DFT results

Q: What does DFT-PBE give for HgMg3S3Se [Pm, no. 6]?
A: The hole effective mass (harmonic mean over directions) is 0.438 m₀.

Task: estimate the DFT-PBEsol result for InAl5P6 [P3m1].
Answer: lowest zone-centre optic mode frequency (negative when imaginary) 48.12 cm-1, ε∞ (isotropic average) 8.682 and direction-averaged n(0) 2.946

Task: estimate the DFT (r2SCAN) result for MnCr2Ba3O9 [C2, no. 5].
Answer: maximum spin magnetic moment on a single atom 2.840 μB

Q: What does DFT (r2SCAN) give for CoAl2O4 [Fd-3m] (remark: not the ground state)?
A: The net spin moment is 0.43 Bohr magnetons per atom.

Task: estimate the PBE0 result for NbIr2BiS8 [Pmn21, no. 31] (biaxial ε∥ = +1%, (001) plane) (remark: doubtful: the step to a band edge, which was taken from another method's bands, may not hold here).
Answer: calculated lowest direct band-gap energy E_dir 1.565 eV

Q: What does DFT-PBEsol give for NiAs-type chromium(II) telluride [P63/mmc, no. 194] (biaxial ε∥ = -2.4%, (11-20) plane)?
A: The electronic density of states near the Fermi level (within about 0.2 eV) is 0.696 states/eV per atom, the DOS spin polarization near EF is 36.41 %, the maximum spin magnetic moment on a single atom is 2.855 μB, the strain energy is 6.290 meV per atom and the average of the two in-plane principal stresses (tension taken as positive) is -2.118 GPa.
Experimentally, unstrained CrTe (NiAs type, P63/mmc) has an ordered moment of 2.45 μB (for Cr).

Task: estimate the DFT-PBE result for MnFeNi2 [Pmmm] (-1.2% uniaxial strain along [001]).
Answer: cell volume per atom 11.8 Å³/atom

Q: What does PBE+D3(BJ) give for Sn2VS3Se3 [P3m1, no. 156] (biaxial ε∥ = -2%, (0001) plane)?
A: The electronic density of states near the Fermi level (within about 0.2 eV) is 0.196 states/eV per atom, the DOS spin polarization near EF is 65.66 %, the maximum spin magnetic moment on a single atom is 1.178 μB, the strain energy is 7.877 meV per atom and the average of the two in-plane principal stresses (tension taken as positive) is -2.994 GPa.

Task: estimate the DFT-PBE result for SnRb2O2 [P212121, no. 19] (biaxial ε∥ = -1.5%, (001) plane).
Answer: a-axis length 5.807 Å, cell length b 7.533 Å, lattice parameter c 11.53 Å, ρ_calc 4.235 g/cm^3, average nearest-neighbor distance ⟨dNN⟩ 2.371 Å and smallest first-neighbour distance of tin 2.028 Å
Experimentally, SnRb2O2 (P212121) has a = 5.761, b = 7.493, c = 11.167 Å (diffraction, on the paper's own axes).

Task: estimate the DFT-PBE result for copper aluminum dioxide [P4mm, no. 99].
Answer: ρ_calc 4.629 g/cm^3, average nearest-neighbor distance ⟨dNN⟩ 1.953 Å, a-axis length 3.642 Å and mean distance between the aluminum site and the 4 closest atoms 1.822 Å
As measured, CuAlO2 (delafossite, R-3m) has a density of 5.06 g/cm³.

Task: estimate the DFT-PBE result for InNi2Sb [P21, no. 4].
Answer: electronic density of states near the Fermi level (within about 0.2 eV) 0.476 states/eV per atom

Q: What does PET-OMat-S (machine-learned potential) give for ordered SnS0.2Te0.8 [I4/mmm, no. 139]?
A: The cell volume per atom is 31.4 Å³/atom.

Task: estimate the DFT-PBE result for NbTiSr2O6 [P4/mmm, no. 123] (biaxial ε∥ = -1.5%, (001) plane).
Answer: cell volume per atom 12.6 Å³/atom

Q: What does BLYP give for 6H-SiC [P63mc] (started as P63mc) (remark: doubtful: it includes the strain energy of another functional's geometry)?
A: The relative total energy (R3m phase taken as zero) is -0.27 meV per atom.

Task: estimate the DFT-PBEsol result for InCu3PdV3 [P4mm, no. 99].
Answer: formation energy from the elements 0.03 eV/atom

Task: estimate the DFT-PBEsol result for ordered CdSe0.5Te0.5 [R-3m, no. 166] (+2.4% [0001] uniaxial strain).
Answer: average Poisson strain -0.805 %

Q: What does MACE-MPA-0 (machine-learned potential) give for IrCu2 [I4/mmm]?
A: The cell volume per atom is 12.9 Å³/atom.

Q: What does GLLB-SC give for BST 50/50 [P4/mmm, no. 123] (remark: doubtful)?
A: The hole effective mass (harmonic mean over directions) is 1.166 m₀.

Task: estimate the DFT-PBE result for Mg6S4SeTe [P3m1, no. 156].
Answer: formation energy from the elements -1.33 eV/atom

Q: What does rev-vdW-DF2 give for SnPbBr4 [R-3m, no. 166]?
A: The formation energy from the elements is -1.07 eV/atom.

Q: What does PW91 give for HfZrSr2O6 [P4/mmm, no. 123]?
A: The average electron effective mass is 0.51 m₀.

Q: What does DFT-PBEsol give for Swarts reagent [Fm-3m, no. 225]?
A: The cell volume per atom is 11.0 Å³/atom.
In the lab, SbF3 (Ama2) shows a volume of 16.76 Å³/atom (diffraction).

Q: What does DFT-PBEsol give for Ni5CoFe6 [P4/mmm, no. 123]?
A: The DOS spin polarization near EF is -28.61 % and the maximum spin magnetic moment on a single atom is 2.565 μB.

Task: estimate the DFT (r2SCAN) result for Ni4CoTi3Si4 [Pm, no. 6].
Answer: cell volume per atom 12.4 Å³/atom

Q: What does DFT-PBE give for Ru2PbSrO6 [I-42m, no. 121]?
A: The cell volume per atom is 12.5 Å³/atom.

Q: What does RPBE give for Cu3IrZr4 [P4/mmm, no. 123] (remark: without LO-TO splitting)?
A: The ω_max(Γ) is 207 cm-1.

Q: What does PBE+U give for W2FeKO8 [P-3m1, no. 164]?
A: The a-axis length is 5.812 Å and the lattice parameter c is 7.302 Å.

Task: estimate the DFT (LDA) result for Ni2H [R-3m, no. 166] (ferromagnetic order).
Answer: maximum spin magnetic moment on a single atom 0.119 μB

Q: What does DFT (LDA) give for SnHg2Se4 [I-4, no. 82] (biaxial ε∥ = -1%, (001) plane)?
A: The cell volume per atom is 26.5 Å³/atom.
As measured, unstrained SnHg2Se4 (I-4) has a volume of 27.55 Å³/atom (diffraction).

Q: What does rev-vdW-DF2 give for IrRu [P-6m2, no. 187] (biaxial ε∥ = -1%, (0001) plane)?
A: The electronic density of states near the Fermi level (within about 0.2 eV) is 0.907 states/eV per atom, the Fermi-surface average of vF is 5.507 10⁵ m/s, the strain energy is 6.789 meV per atom and the average of the two in-plane principal stresses (tension taken as positive) is -7.752 GPa.

Q: What does hybrid DFT (HSE06) give for ZnSiN2 [R3m] (-3% biaxial strain in the (10-10) plane)?
A: The calculated VBM–CBM gap is 1.86 eV.

Q: What does WC+SOC give for cubic calcium ferrate(IV)?
A: The net spin moment is 0.67 Bohr magnetons per atom.